When Cu3Sn (P63/mmc) (+1.5% uniaxial strain along [1-100]) is calculated with DFT (r2SCAN) (remark: doubtful: the k-mesh, or the interpolation on it, may be too coarse; without LO-TO splitting), the highest Γ-point phonon frequency is 224 cm⁻¹.
When CuScTe2 (R-3m, rhombohedral) is calculated with DFT-PBE (remark: without LO-TO splitting), the highest Γ-point phonon frequency is 212 cm⁻¹.
When CsCl-type LiPd (Pm-3m) is calculated with DFT-PBE (remark: without LO-TO splitting), the highest Γ-point phonon frequency is 365 cm⁻¹.
In experiments on CdS (F-43m), the highest zone-centre phonon is 246 cm⁻¹ (film, 4.1 nm, 100 K, in situ resonant Raman). When wurtzite CdS (P63mc) is calculated with Stillinger-Weber (force field) (remark: without LO-TO splitting), the highest Γ-point phonon frequency is 383 cm⁻¹.
When Ag2O (Pn-3m) is measured, the highest zone-centre phonon is 540 cm⁻¹ (powder, 300 K, far-infrared absorption). When cubic Ag2O is calculated with DFT-PBEsol (remark: without LO-TO splitting), the highest Γ-point phonon frequency is 578 cm⁻¹.
We ran PET-OMat-S (machine-learned potential) on ScVNb2O8 (C222) (remark: without LO-TO splitting) and found that its highest Γ-point phonon frequency is 832 cm⁻¹.
We ran MACE-MPA-0 (machine-learned potential) on a sheet of TaAsBr (remark: without LO-TO splitting) and found that its highest Γ-point phonon frequency is 181 cm⁻¹.
We ran MACE-MPA-0 (machine-learned potential) on Sr4Ga2PN (Amm2, orthorhombic) (remark: without LO-TO splitting) and found that its highest Γ-point phonon frequency is 329 cm⁻¹.
In experiments on unstrained PbTiO3 (tetragonal perovskite, P4mm), the highest zone-centre phonon is 626.8 cm⁻¹ (ceramic, 300 K, unpolarised Raman). We ran DFT-PBE on tetragonal PbTiO3 (P4mm, tetragonal) (uniaxial strain ε = +1.6% along [001]) (remark: without LO-TO splitting) and found that its highest Γ-point phonon frequency is 754 cm⁻¹.
We ran PET-OMat-S (machine-learned potential) on Co2Ni6Si3Ge (P3m1) (remark: without LO-TO splitting) and found that its highest Γ-point phonon frequency is 384 cm⁻¹.
When TiIrCo2 (P4/mmm, tetragonal) is calculated with MACE-MPA-0 (machine-learned potential) (remark: without LO-TO splitting), the highest Γ-point phonon frequency is 248 cm⁻¹.
We ran DFT-PBEsol on Si3C5 (P-43m, cubic) (remark: without LO-TO splitting) and found that its highest Γ-point phonon frequency is 889 cm⁻¹.
We ran rVV10 on Zn2PI (P-6m2) (at 0.5 GPa) (remark: without LO-TO splitting) and found that its highest Γ-point phonon frequency is 201 cm⁻¹.
When CaCdO2 (P4/mmm, tetragonal) is calculated with PET-OMAD-S (machine-learned potential) (remark: without LO-TO splitting), the highest Γ-point phonon frequency is 396 cm⁻¹.
When Co3NiCu2 (Cm) is calculated with EAM (force field) (remark: without LO-TO splitting), the highest Γ-point phonon frequency is 307 cm⁻¹.
We ran DFT-PBEsol on a 2D form of TaS2 (remark: without LO-TO splitting) and found that its highest Γ-point phonon frequency is 392 cm⁻¹.
When YSc2InN4 (I4/mmm) (+6.75% shear strain between [110] and [001]) is calculated with PET-MAD-S 1.6+D3(BJ) (machine-learned potential) (remark: without LO-TO splitting), the highest Γ-point phonon frequency is 537 cm⁻¹.
When HfCoSi2 (Pmmm, orthorhombic) is calculated with DFT-PBEsol (remark: without LO-TO splitting), the highest Γ-point phonon frequency is 369 cm⁻¹.
Experiment gives Te (P3221) a highest zone-centre phonon of 142 cm⁻¹ (Raman). When trigonal Te (P3221) is calculated with DFT (r2SCAN) (remark: without LO-TO splitting), the highest Γ-point phonon frequency is 142 cm⁻¹.
We ran DFT-PBE on GaAl2 (P-3m1, trigonal) (uniaxial strain ε = -1.5% along [0001]) (remark: without LO-TO splitting) and found that its highest Γ-point phonon frequency is 271 cm⁻¹.
When TaN (P6_3/mmc, hexagonal) (-4.5% biaxial (0001) strain at constant perpendicular cell length) is calculated with optB88-vdW (remark: without LO-TO splitting), the highest Γ-point phonon frequency is 643 cm⁻¹.
We ran SevenNet-l3i5 (machine-learned potential) on SrAl2TiO6 (P4/mmm, tetragonal) (remark: without LO-TO splitting) and found that its highest Γ-point phonon frequency is 983 cm⁻¹.
We ran EAM (force field) on FeCo2Pd4 (R-3m) (remark: without LO-TO splitting) and found that its highest Γ-point phonon frequency is 251 cm⁻¹.
Measurements on unstrained MoSi2 (I4/mmm) find a highest zone-centre phonon of 440 cm⁻¹ (Raman scattering). When beta-MoSi2 (P6_222, hexagonal) (uniaxial strain ε = +2.4% along [1-100]) is calculated with DFT-PBEsol (remark: without LO-TO splitting), the highest Γ-point phonon frequency is 418 cm⁻¹.
When K5LiSe3 (P-62m, hexagonal) is calculated with SevenNet-l3i5 (machine-learned potential) (remark: without LO-TO splitting), the highest Γ-point phonon frequency is 385 cm⁻¹.
We ran PET-MAD-S 1.6 (machine-learned potential) on a 2D form of GaSe (uniaxial strain ε_xx = -0.5%, x ∥ shortest lattice vector) (remark: without LO-TO splitting) and found that its highest Γ-point phonon frequency is 301 cm⁻¹.
Measurements on InN (F-43m) find a highest zone-centre phonon of 457 cm⁻¹ (film, Raman scattering). We ran vdW-DF-cx on InN (remark: without LO-TO splitting) and found that its highest Γ-point phonon frequency is 538 cm⁻¹.
When a 2D form of ordered Mg0.5Cd0.5Cl2 (+2% in-plane uniaxial strain perpendicular to the shortest lattice vector) is calculated with DFT-PBEsol (remark: without LO-TO splitting), the highest Γ-point phonon frequency is 329 cm⁻¹.
We ran SevenNet-0 (machine-learned potential) on IrZrP2 (P4/nmm, tetragonal) (remark: without LO-TO splitting) and found that its highest Γ-point phonon frequency is 361 cm⁻¹.
When Pb2TiRuO6 (P4/mmm, tetragonal) is calculated with MACE-MPA-0 (machine-learned potential) (remark: without LO-TO splitting), the highest Γ-point phonon frequency is 622 cm⁻¹.
We ran DFT (LDA) on ordered Sn0.5Ge0.25Si0.25 (Pmm2, orthorhombic) (remark: without LO-TO splitting) and found that its highest Γ-point phonon frequency is 343 cm⁻¹.
When NaBi (P4/mmm, tetragonal) is calculated with DFT-PBE (remark: without LO-TO splitting), the highest Γ-point phonon frequency is 164 cm⁻¹.